First-principles data

Mn2FeGe [P4/mmm] / PBEsol (remark: without LO-TO splitting) / highest optical phonon frequency at Γ: 322 cm⁻¹
S1 Se3 Sn5 Te1 [#160] / PBEsol (remark: without LO-TO splitting) / highest optical phonon frequency at Γ: 199 cm⁻¹
Cu2 S1 Se1 Si1 Te2 Zn1 [#8] / PBEsol (remark: without LO-TO splitting) / highest optical phonon frequency at Γ: 414 cm⁻¹
Cd3TeS2 [C2] / PBEsol (remark: without LO-TO splitting) / highest optical phonon frequency at Γ: 300 cm⁻¹
Mo1 Ni1 Ti2 [#225] / PBEsol (remark: without LO-TO splitting) / highest optical phonon frequency at Γ: 269 cm⁻¹
3R-TaSe2 [#160], pressure: 6 GPa / r2SCAN+D3(BJ) (remark: without LO-TO splitting) / highest optical phonon frequency at Γ: 267 cm⁻¹
Si1 Sr1 Zn3 [#107] / HSE06 (remark: without LO-TO splitting) / highest optical phonon frequency at Γ: 287 cm⁻¹
Mg1 O4 S1 [#82] / HISS (remark: without LO-TO splitting) / highest optical phonon frequency at Γ: 1223 cm⁻¹; vs expt.: Mg1 O4 S1 (Pnma): highest zone-centre phonon 1256 cm⁻¹ (powder, Raman spectroscopy)
F3 Sb1 [#40] / MACE-MPA-0+D3(BJ) (machine-learned potential) (remark: without LO-TO splitting) / highest optical phonon frequency at Γ: 551 cm⁻¹
Al1 B2 Ga1 N4 [#160], pressure: 6 GPa / PBEsol (remark: without LO-TO splitting) / highest optical phonon frequency at Γ: 1169 cm⁻¹
Cs1 F6 Hg1 In1 [#149] / r²SCAN (remark: without LO-TO splitting) / highest optical phonon frequency at Γ: 470 cm⁻¹
Cu2 Ge2 Zr1 [#139] / MACE-MPA-0 (machine-learned potential) (remark: without LO-TO splitting) / highest optical phonon frequency at Γ: 285 cm⁻¹
Al3 Au1 La3 Si2 [#189] / PET-OMat-S (machine-learned potential) (remark: without LO-TO splitting) / highest optical phonon frequency at Γ: 271 cm⁻¹
Bi1 K2 Na1 [#194], -3% isotropic strain within the (0001) plane / MACE-MPA-0 (machine-learned potential) (remark: without LO-TO splitting) / highest optical phonon frequency at Γ: 152 cm⁻¹
Au1 Co1 Cu1 Sn1 [#156] / HSE06 (remark: without LO-TO splitting) / highest optical phonon frequency at Γ: 263 cm⁻¹
ZrSc2Pt3Pd3In3 [Imm2] / PBEsol (remark: without LO-TO splitting) / highest optical phonon frequency at Γ: 226 cm⁻¹
Au1 Cd2 Hf1 [#216] / SevenNet-l3i5 (machine-learned potential) (remark: without LO-TO splitting) / highest optical phonon frequency at Γ: 122 cm⁻¹
Mg3 N2 [#194], -2.25% equibiaxial strain in (0001), other strain components zero / PBEsol (remark: without LO-TO splitting) / highest optical phonon frequency at Γ: 693 cm⁻¹
Ca1 N2 Zr1 [#166], pressure: 8 GPa / WC (remark: without LO-TO splitting) / highest optical phonon frequency at Γ: 632 cm⁻¹
h-BN [P63/mmc], at 8 GPa / r2SCAN+rVV10 (remark: without LO-TO splitting) / highest optical phonon frequency at Γ: 1395 cm⁻¹; vs expt.: BN (hexagonal layered (h-BN), P63/mmc) at ambient pressure: highest zone-centre phonon 1365 cm⁻¹ (powder, Raman spectroscopy)
NbAuAl2 [P4/mmm], -1% biaxial strain in the (100) plane / r²SCAN (remark: without LO-TO splitting) / highest optical phonon frequency at Γ: 340 cm⁻¹
MoN [P63/mmc], -1.2% biaxial strain in the (10-10) plane / PBEsol (remark: without LO-TO splitting) / highest optical phonon frequency at Γ: 640 cm⁻¹
TiIrGe [P-6m2], -1.5% uniaxial strain along [0001] / PBEsol (remark: without LO-TO splitting) / highest optical phonon frequency at Γ: 265 cm⁻¹
Br1 Cs1 F2 Sn1 [#8] / PBEsol (remark: without LO-TO splitting) / highest optical phonon frequency at Γ: 388 cm⁻¹
Ca8SnGeP2 [I4/mmm], at 1 GPa / LDA (remark: without LO-TO splitting) / highest optical phonon frequency at Γ: 234 cm⁻¹
Cd1 Cs1 I6 Y1 [#149] / PBE0-1/3 (remark: without LO-TO splitting) / highest optical phonon frequency at Γ: 174 cm⁻¹
Cd2 Cs1 P2 Rb1 [#164] / PET-OMat-S (machine-learned potential) (remark: without LO-TO splitting) / highest optical phonon frequency at Γ: 249 cm⁻¹
Al3 Co4 Ge1 [#123], -1% isotropic strain within the (001) plane / PBEsol (remark: without LO-TO splitting) / highest optical phonon frequency at Γ: 398 cm⁻¹
Ba2AgCuTe2F2 [P-4m2], at 1 GPa / r²SCAN (remark: without LO-TO splitting) / highest optical phonon frequency at Γ: 250 cm⁻¹
Bi2Ti4O11 [C2/m], +2% biaxial strain in the (001) plane, other dimensions held / r²SCAN (remark: without LO-TO splitting) / highest optical phonon frequency at Γ: 870 cm⁻¹
AgH3N3C3O3Cl [#160] / MACE-MPA-0 (machine-learned potential) (remark: without LO-TO splitting) / highest optical phonon frequency at Γ: 3214 cm⁻¹
15R-SiC [R3m], -0.8% uniaxial strain along [11-20] / Tersoff (force field) (remark: without LO-TO splitting) / highest optical phonon frequency at Γ: 987 cm⁻¹; vs expt.: unstrained SiC (15R, R3m): highest zone-centre phonon 965 cm⁻¹ (Raman)